First-principles data

- Heusler InPd2Mn, biaxial ε_∥ = +1%, (001) plane: SevenNet-l3i5 (machine-learned potential) atomic volume 16.5 Å³/atom
- A15 Nb3Ge [Pm-3n, cubic], biaxial ε_∥ = -1.5%, (111) plane: PET-MAD-S 1.6 (machine-learned potential) atomic volume 16.9 Å³/atom [experiment: unstrained Nb3Ge (Pm-3n): volume = 17.25 Å³/atom (diffraction)]
- chalcopyrite CdSiAs2: rMS-RPBEl atomic volume 24.4 Å³/atom
- In2IrBa [Cmcm, orthorhombic], biaxial ε_∥ = -1%, (001) plane: SevenNet-0 (machine-learned potential) atomic volume 26.8 Å³/atom [experiment: unstrained In2IrBa (Cmcm): volume = 25.71 Å³/atom (diffraction)]